Task: estimate the DFT-LDA result for NiAs-type ScTe (+3% uniaxial strain along [11-20]).
Answer: volume 24.3 A^3/atom

Task: estimate the r2SCAN+D3(BJ) result for C4Ru3W in R3m, #160.
Answer: volume 11.6 A^3/atom

Q: What does HISS give for Cl5CoFSn in P1, #1 (at 2 GPa)?
A: The volume is 20.5 A^3/atom.

Task: estimate the DFT (PBEsol) result for LaNa3O3 in Pm-3m, #221.
Answer: volume 16.2 A^3/atom

Q: What does DFT (PBEsol) give for MgNSc2 in P63/mmc, #194?
A: The volume is 17.4 A^3/atom.

In the lab, PbWO4 (I41/a) shows a volume of 14.89 Å³/atom (diffraction).
Q: What does optB88-vdW give for scheelite-type PbWO4 in I41/a (started as I41/a)?
A: The volume is 15.1 A^3/atom.

Q: What does r2SCAN meta-GGA give for Na2Nb5O16Ta in P1, #1?
A: The volume is 12.2 A^3/atom.

Q: What does HSE06 hybrid DFT give for BaPtSn3 in I4mm, #107?
A: The volume is 26.9 A^3/atom.

Q: What does Stillinger-Weber (force field) give for CdHg5Te6 in P3m1, #156 (-1.6% uniaxial strain along [0001])?
A: The volume is 33.5 A^3/atom.

Q: What does r2SCAN meta-GGA give for Au4In7Sn in P-43m, #215?
A: The volume is 23.8 A^3/atom.

Task: estimate the HSE06 hybrid DFT result for Cs4H4PdPt in Cmmm, #65.
Answer: volume 27.5 A^3/atom

Task: estimate the DFT (PBEsol) result for Be3CdS2Se2 in R3m, #160.
Answer: volume 17.8 A^3/atom

Task: estimate the r2SCAN meta-GGA result for Ga4CO4 in I-4 (+1.5% uniaxial strain along [110]).
Answer: volume 13.0 A^3/atom

Experiment gives GaLiSe2 (Pna21) a volume of 22.98 Å³/atom (diffraction).
Task: estimate the r2SCAN meta-GGA result for chalcopyrite GaLiSe2.
Answer: volume 23.3 A^3/atom

Q: What does DFT-LDA give for AlGaNP in P3m1, #156 (at 1.5 GPa)?
A: The volume is 15.0 A^3/atom.

Q: What does DFT-LDA give for NbCu in P2/m?
A: The volume is 14.1 A^3/atom.